First-principles data

SbNS2Cl6 (Immm) | rev-vdW-DF2 | enthalpy of formation -0.51 eV per atom
La<sub>2</sub>CdPtO<sub>6</sub> (R-3), [1-100] axis strained uniaxially by -2.4% | PET-OMAD-S+D3(BJ) (machine-learned potential) | atomic volume 13.4 Å³ per atom
lithium hexafluoroplumbate(IV) (P-31m) | LDA+U | atomic volume 10.8 Å³ per atom
CoPd (Pmma), at 20 GPa | DFT-PBEsol | compression modulus 308 GPa
MgHg<sub>2</sub>Zn<sub>3</sub>Te<sub>6</sub> (P3m1), -1.2% equibiaxial strain in (10-10) | HSEsol | calculated min. direct gap 1.040 eV
UCo<sub>5</sub>Si<sub>3</sub> (P4/mmm), +1.5% equibiaxial strain in (001) | DFT-HSE06 | N(E) within ~0.2 eV of E<sub>F</sub> 0.317 states/eV per atom | DOS spin polarization near E<sub>F</sub> 2.18 % | maximum local spin moment 2.042 Bohr magnetons
Hf1 S6 Sn1 Ti1 (R-3, #148) | r²SCAN+rVV10 | length of lattice vector a 6.208 angstrom | lattice parameter c 35.24 angstrom | ρ 4.552 g/cm3 | mean nearest-neighbour distance 2.481 angstrom
SnHg<sub>2</sub>F<sub>6</sub> (P-62m) | SevenNet-0 (machine-learned potential) | lowest optical phonon frequency at Γ (imaginary shown as negative) -25.70 cm-1
KUO3 (Pm-3m) | DFT-PBEsol | atomic volume 15.7 Å³ per atom
Sr<sub>5</sub>Ag (P4/mmm), +2% (100) biaxial strain, out-of-plane dimension fixed | DFT-HSE06 (remark: doubtful) | E(ε) − E(0) 4.304 meV/atom
WRe<sub>4</sub>Al (F-43m) | vdW-DF-cx | N(E) within ~0.2 eV of E<sub>F</sub> 0.880 states/eV per atom
Cu4Hf2Se5S (Pm) | DFT-PBEsol | energy at which optical absorption first reaches 10 per micrometre 1.596 eV | optical reflectivity at a wavelength of 589 nm 40.78 % | index of refraction at 589 nm 3.961 | imaginary part of the refractive index at 589 nm 1.464 | index of refraction at 193 nm 1.972 | imaginary part of the refractive index at 193 nm 1.754
Au6 Ce1 Si2 (P4/mmm, #123) | DFT-r2SCAN | DOS spin polarization near E<sub>F</sub> 65.44 % | maximum local spin moment 0.767 Bohr magnetons
La<sub>3</sub>Pd<sub>4</sub>Pb<sub>4</sub> (Immm) | DFT-HSE06 | atomic volume 25.4 Å³ per atom
SrLu2HfO6 (R-3), -1% biaxial strain in the (0001) plane | DFT-r2SCAN | calculated min. direct gap 4.805 eV
ordered Sb<sub>2</sub>Se<sub>0.5</sub>Te<sub>2.5</sub> (Imm2) | DFT-r2SCAN | length of lattice vector a 4.331 angstrom | b lattice parameter 6.280 angstrom | lattice parameter c 22.80 angstrom | ρ 6.450 g/cm3 | mean nearest-neighbour distance 3.014 angstrom | shortest Se nearest-neighbour distance 2.905 angstrom
cotunnite-type calcium dihydride | SevenNet-0 (machine-learned potential) | atomic volume 11.9 Å³ per atom [experiment: volume 12.25 Å³/atom (150 K, diffraction)]
YZr<sub>4</sub>TiGe<sub>4</sub> (P4/m) | DFT-PBEsol | N(E) within ~0.2 eV of E<sub>F</sub> 0.918 states/eV per atom | Voigt–Reuss–Hill shear modulus 75.20 GPa | Hill-averaged Young's modulus 187.2 GPa | elastic stiffness coefficient c<sub>11</sub> 230.9 GPa | elastic stiffness coefficient c<sub>12</sub> 64.23 GPa | elastic stiffness coefficient c<sub>13</sub> 82.55 GPa
Ga3BN3As (Cm), at 9 GPa | DFT-PBEsol | atomic volume 11.5 Å³ per atom
zinc fluorotitanate (Fm-3m) | AM05 | atomic volume 14.8 Å³ per atom
TiTaIrNi<sub>5</sub> (Pmm2), -1% equibiaxial strain in (010) | DFT-r2SCAN | atomic volume 12.1 Å³ per atom
ZrTa6C7 (C2/m), +2% biaxial strain in the (001) plane | PET-MAD-S 1.6 (machine-learned potential) | atomic volume 11.6 Å³ per atom
Ir<sub>4</sub>CuZnGa<sub>2</sub> (P4/mmm) | rMS-RPBEl | atomic volume 13.4 Å³ per atom
MgZr<sub>3</sub>P (Pm-3m) | DFT-r2SCAN | atomic volume 23.6 Å³ per atom
B<sub>5</sub>AlN<sub>4</sub>P<sub>2</sub> (R3), +1% (0001) biaxial strain, out-of-plane dimension fixed | DFT-r2SCAN | electron effective mass 0.71 m_0
UCuP<sub>2</sub> (I4/mmm) | OFR2 | N(E) within ~0.2 eV of E<sub>F</sub> 1.019 states/eV per atom | DOS spin polarization near E<sub>F</sub> 63.70 % | maximum local spin moment 1.662 Bohr magnetons
PdAgF<sub>4</sub> (C2/m) | vdW-DF-C09 | enthalpy of formation -1.27 eV per atom
Cd<sub>2</sub>TaN<sub>3</sub> (C2/m) | SevenNet-0 (machine-learned potential) | lowest optical phonon frequency at Γ (imaginary shown as negative) -72.22 cm-1
Sc<sub>2</sub>FeCo<sub>3</sub> (R-3m) | DFT-PBEsol | Voigt–Reuss–Hill shear modulus 60.90 GPa | Hill-averaged Young's modulus 154.9 GPa | elastic stiffness coefficient c<sub>11</sub> 205.3 GPa | elastic stiffness coefficient c<sub>12</sub> 75.77 GPa | elastic stiffness coefficient c<sub>13</sub> 60.92 GPa | elastic stiffness coefficient c<sub>33</sub> 211.3 GPa
HfNi4S4 (I-42m) | DFT-r2SCAN | ρ 6.081 g/cm3 | mean nearest-neighbour distance 2.221 angstrom | length of lattice vector a 5.329 angstrom | lattice parameter c 10.41 angstrom | avg. NN distance at the Hf site (4 neighbors) 2.392 angstrom
GaAl<sub>4</sub>B<sub>3</sub>N<sub>8</sub> (P3m1) | rev-vdW-DF2 | electron effective mass 0.79 m_0
H6SeSBr2 (R3m), +1% biaxial strain in the (0001) plane, other dimensions held | TASK | calculated min. direct gap 5.584 eV